Computed values

1. LaBiFeAlO6 in R3: PBEsol (remark: not the ground state) magnetization M 0.50 μ_B/atom
2. KNa2Au3P2 in R-3m, +3% shear strain between [1-100] and [0001]: r²SCAN elastic strain energy 1.119 meV per atom, tangential stress 0.515 GPa
3. O4SiZr in I4_1/amd, no. 141: PBEsol (remark: without LO-TO splitting) highest Γ-point phonon frequency 994 1/cm [observed: highest zone-centre phonon 1008 cm⁻¹ (zircon, tetragonal, Raman spectroscopy)]
4. CuNiTe in F-43m, no. 216: r²SCAN DOS near E_F (about ±0.2 eV) 0.511 states/eV per atom, mean carrier speed at the Fermi energy 6.097 10⁵ m/s
5. Cl2Hg in P3m1, no. 156: r2SCAN+rVV10 formation energy from the elements -0.82 eV per atom [observed: Cl2Hg (Pnma): formation enthalpy -224 kJ/mol (298 K)]
6. MoNi in Pmma, no. 51: optB88-vdW DOS near E_F (about ±0.2 eV) 0.929 states/eV per atom, mean carrier speed at the Fermi energy 3.176 10⁵ m/s
7. SnV6W in Pm-3, no. 200, at the lattice parameters of V6WGe: PBEsol electron-phonon interaction constant lambda 0.333, electronic mean free path at T = 300 K 3.288 nm
8. Ge3LaPt in I4mm, no. 107, +3% [001] uniaxial strain, lateral dimensions fixed: WC calculated VBM–CBM gap 0.00 eV
9. SnZrSSe3 in P3m1: rVV10 calculated VBM–CBM gap 0.22 eV
10. ordered Cs0.25K0.25Rb0.5MgP in I4mm, no. 107: r2SCAN+D3(BJ)-ATM (remark: without LO-TO splitting) highest Γ-point phonon frequency 345 1/cm
11. ScSn2Y in Amm2, no. 38: HSE06 DOS near E_F (about ±0.2 eV) 0.449 states/eV per atom, mean carrier speed at the Fermi energy 5.581 10⁵ m/s, VRH shear modulus G 34.39 GPa, Hill-averaged Young's modulus 89.10 GPa, Poisson's ratio from the Hill-averaged bulk and shear moduli 0.295, polycrystalline longitudinal elastic wave velocity v_l 4.433 km s⁻¹
12. MoTaW8 in P-1, no. 2: BEEF-vdW formation energy from the elements -0.05 eV per atom
13. AuMg2Ni in Fm-3m, no. 225: PBEsol mean atomic volume 15.4 Å³/atom
14. IrMgTlZr in F-43m, no. 216: SG4 lowest zone-centre optic mode frequency (negative when imaginary) 119.3 1/cm, optical birefringence (extraordinary minus ordinary) 0.000
15. AlGa4NSb4 in R3m, no. 160: SevenNet-0 (machine-learned potential) lowest zone-centre optic mode frequency (negative when imaginary) -174.6 1/cm
16. SrCaNCl in P-6m2: PET-MAD-S 1.6 (machine-learned potential) formation energy from the elements -1.75 eV per atom